DFT results

DFT (PBEsol) gives tetragonal Ti3Si3Mo2Ru4 in I4/mmm a longitudinal acoustic velocity (polycrystalline average) of 6.751 km s⁻¹, a transverse elastic wave velocity in the polycrystal of 3.500 km s⁻¹ and a θ_D^el of 489.1 K.

DFT (PBEsol) predicts that Y2AlSi2 in Immm has a lowest zone-center optical phonon frequency (negative if imaginary) of 143.4 cm-1.

Experiment gives SnO2 (P42/mnm) a band gap of 3.59 eV. DD-r²SCANH gives rutile SnO2 in P42/mnm a calculated bandgap of 3.71 eV.

BEEF-vdW predicts that monoclinic Ag2HgSnS3Se in Cm (-2% axial strain in the [010] direction) has an atomic volume of 26.9 Å³ per atom.

r²SCAN+D3(BJ)-ATM predicts that orthorhombic KNbO3 in Amm2 (under +2.25% shear between [001] and [100]) has an E(ε) − E(0) of 1.637 meV per atom and a shear stress τ of 1.928 GPa.

MACE-MPA-0+D3(BJ) (machine-learned potential) predicts that wolframite-type GaTaO4 in P2/c ((001) biaxial strain, ε = -1.2%) has an atomic volume of 10.6 Å³ per atom.

vdW-DF3-opt2 predicts that monoclinic ordered Ta0.5Nb0.5OI3 in Cm (remark: doubtful) has an orientationally averaged effective hole mass (harmonic average) of 0.857 m_0.

HSE06 hybrid DFT predicts that tetragonal Ti3W5 in I-4m2 has a density of states N(E) averaged over approximately E_F ± 0.2 eV of 0.836 states/eV per atom.

DFT (PBEsol) predicts that Y3In2Al in P4/mmm has a bulk elastic modulus of 65 GPa.

r2SCAN meta-GGA predicts that tetragonal KF2 in I4/mmm has a ρ_calc of 2.625 g/cm3, an average distance from each atom to its closest neighbor of 2.210 Å, an a-axis length of 3.637 Å, a lattice constant c of 7.375 Å and a ⟨d⟩ from the K site to its 2 NNs of 2.707 Å.

r2SCAN meta-GGA gives monoclinic PdPt3S4 in C2/m (remark: without LO-TO splitting) a highest-frequency Γ mode without LO–TO splitting of 367 cm-1.

DFT (PBEsol) gives cubic SrCaAgSb in F-43m an isotropic shear modulus μ (Hill approximation) of 25.32 GPa, a polycrystalline Young's modulus (Hill) of 63.11 GPa, an elastic stiffness c11 of 78.58 GPa, an elastic stiffness c12 of 22.88 GPa, an elastic stiffness c44 of 23.76 GPa and a ν_H of 0.246.

rev-vdW-DF2 predicts that trigonal RbKCsRhH6 in P3m1 has an atomic volume of 22.6 Å³ per atom.

optB86b-vdW predicts that orthorhombic AlBNP in Pmm2 has a density of states N(E) averaged over approximately E_F ± 0.2 eV of 0.164 states/eV per atom and a mean carrier speed at the Fermi energy of 8.413 10⁵ m/s.

r2SCAN meta-GGA predicts that Mg4NiCu in I422 (remark: without LO-TO splitting) has a highest-frequency Γ mode without LO–TO splitting of 285 cm-1.

r²SCAN+D3(BJ) gives rhombohedral NaAg2InCl6 in R3 a static dielectric constant κ of 8.0.

MACE-MPA-0 (machine-learned potential) gives rhombohedral RbK2LaCl6 in R3 an E_f of -2.28 eV/atom.

rVV10 predicts that monoclinic BaBi2O4 in C2/m ((100)-plane biaxial strain: +2.4%, cell clamped out of plane) has a calculated bandgap of 2.32 eV.

r²SCAN+rVV10 predicts that trigonal GaGeIO6 in P312 has an atomic volume of 12.2 Å³ per atom.

HSE06 hybrid DFT predicts that CsKRbLaI6 in R3 has an atomic volume of 56.1 Å³ per atom.

mBEEF gives tetragonal LaRu2GeP in I4mm a density of states N(E) averaged over approximately E_F ± 0.2 eV of 0.414 states/eV per atom.

r2SCAN meta-GGA predicts that BaFe2SbAs in I4mm (remark: doubtful: the cells may be in different spin or electronic states, so their differences needn't come from the stated change) has an E_f of -0.25 eV/atom.

OFR2 predicts that orthorhombic ZrNbCN in Pmma has a calculated bandgap of 0.00 eV.

optB88-vdW gives RuRh4Ti5 in P4/mmm an atomic volume of 14.8 Å³ per atom.